Computed values

vdW-DF-C09 predicts that a sheet of Bi4Sb2Te2S7 has an E_vac − E_VBM of 6.10 eV.
DFT (r2SCAN) gives ordered Hf₀.₅Ti₀.₅GeSi(100) in C2, no. 5 (6.6 Å film) a mean density of states in a window of roughly ±0.2 eV centred on EF of 0.541 states/eV per atom.
PET-OMat-S (machine-learned potential) predicts that Co₂CaAs₂(100) in I4/mmm, no. 139 (8.0 Å film) has a surface energy per unit area of 0.92 J m⁻².
DFT (PBEsol) predicts that AlIn2GaAs4 in P-42m has a cell volume per atom of 25.4 Å3/atom.
rVV10 gives Bi₃Se₄ in R3̄m, no. 166 (remark: doubtful: it includes the strain energy of another functional's geometry) a formation enthalpy of -0.30 eV atom⁻¹. As measured, it has a formation enthalpy of -204.5 kJ/mol (powder, 298 K, EMF of concentration cells).
DFT (r2SCAN) gives ordered TiPtGe₀.₅Si₀.₅ in P4̄m2, no. 115 a lattice constant a of 4.175 Å and a unit-cell edge length c of 5.912 Å.
DFT-LDA gives a neutral Ir antisite on the Pd site (7-fold site) in NiPd₂IrGe₂ in P2₁/m, no. 11 (24-atom cell, from the pure elements) (remark: doubtful: it includes the strain energy of another functional's geometry) an energy of formation of 1.24 eV.
r2SCAN+D4 gives ordered In₀.₅Ga₀.₅As₀.₅P₀.₅(112̄0) in P3m1, no. 156 (6.2 Å film) (remark: doubtful: it includes the strain energy of another functional's geometry) a surface energy per unit area of 0.76 J m⁻².
MACE-MPA-0 (machine-learned potential) predicts that Al4PAsSb2 in R3m has a formation enthalpy of -0.30 eV atom⁻¹.
DFT (r2SCAN) predicts that Ga2ScInO6 in P1 has a theoretical band gap of 2.85 eV.
HSE06@PBE gives MgBe₂Pb₂S₅(100) in C2/m, no. 12 (12.9 Å film) a theoretical min. direct gap of 2.314 eV.
DFT (PBE) predicts that a Ga-on-Ge substitution (site 2 of 2) in GeSi₂N₄ in Pm, no. 6 (1 in 4) (remark: doubtful: the moment doesn't fit the electron count, so bands are partly filled on this k-mesh) has a total magnetic moment per cell of 0.750 μ_B and a largest local magnetic moment (spin contribution) of 0.138 μ_B.
rVV10 predicts that the neutral Se self-interstitial in AsSbSe₃ in Pnma, no. 62 (40-atom cell, from the pure elements) has an energy of formation of 0.93 eV.
rigid-ion Morse (force field) gives ordered BaZr₀.₅Ti₀.₅O₃ in P4mm, no. 99 (remark: doubtful) a cell volume per atom of 13.8 Å3/atom.
revPBE gives hexagonal close-packed Lu(0001) (16.4 Å film) (remark: doubtful: it includes the strain energy of another functional's geometry) a surface energy per unit area of 1.03 J m⁻².
DFT (PBE) gives RhRu(112̄0) in R3̄m, no. 166 (5.4 Å film) a mean density of states in a window of roughly ±0.2 eV centred on EF of 1.601 states/eV per atom.
DFT (PBE) predicts that the (111) surface plane of awaruite (Ni₃Fe) (8.1 Å film) (remark: doubtful: it includes the strain energy of another functional's geometry) has a surface energy per unit area of 2.00 J m⁻².
PET-OMat-S (machine-learned potential) predicts that a sheet of VSnS4 in P2/m (1 layer) (remark: doubtful: it includes the strain energy of another functional's geometry) has a formation enthalpy of -0.53 eV atom⁻¹.
MACE-MPA-0 (machine-learned potential) predicts that Au₂S₃ in Fdd2, no. 43 has a cell volume per atom of 22.3 Å3/atom.
DFT (PBE) gives a 2D slab of WNbTe₄ in Pmn2₁, no. 31 (2 layers) a mean density of states in a window of roughly ±0.2 eV centred on EF of 0.393 states/eV per atom.
DFT-LDA gives neutral interstitial C in ordered W₀.₅Mo₁.₅N in Pmm2, no. 25 (24-atom cell) a maximum host-atom displacement of 0.171 Å.
MACE-MPA-0 (machine-learned potential) predicts that In₂AlCu₃O₆ in C2/m, no. 12 has a cell volume per atom of 12.9 Å3/atom.
DFT-LDA gives 9R-ZnS a theoretical min. direct gap of 2.103 eV. Experiment gives ZnS (β, F-43m) a band gap of 3.6 eV (0 K).
PBE+D3(BJ) predicts that a Br-on-S substitution in CdI2-type HfS₂ (under -3% of biaxial strain in the (0001) plane, 1 in 18) has an energy of substitution of 0.15 eV.
DFT (PBEsol) gives ordered Sc₀.₇₅Al₀.₂₅N(010) in C2/m, no. 12 (4.6 Å film) an electron affinity of 3.29 eV.
MACE-MPA-0 (machine-learned potential) predicts that ZrTiN2 in R-3m has a formation enthalpy of -1.72 eV atom⁻¹.
DFT (PBE) predicts that SnPb2Ge3 in I-4m2 has a theoretical band gap of 0.00 eV.
vdW-DF-cx gives a 2D slab of 1T-SnSe₂ (5 layers) an E_vac − E_VBM of 5.90 eV.
DFT (PBEsol) predicts that β-brass (ZnCu) in Pm3̄m, no. 221 (remark: doubtful) has a mean density of states in a window of roughly ±0.4 eV centred on EF of 0.243 states/eV per atom.
RPBE predicts that the (11-20) surface of CoPdNi in P3m1 (3.9 Å film) has a net magnetization of 1.03 μB per atom.
rev-vdW-DF2 gives wurtzite AlAs in P63mc (remark: doubtful: it includes the strain energy of another functional's geometry) a formation enthalpy of -0.52 eV atom⁻¹. Experimentally, AlAs (F-43m) has a formation enthalpy of -27.8 kcal/mol (298 K).
DFT (PBEsol) gives NiCoSi₄(112̄0) in R3̄m, no. 166 (7.5 Å film) a surface energy per unit area of 1.78 J m⁻².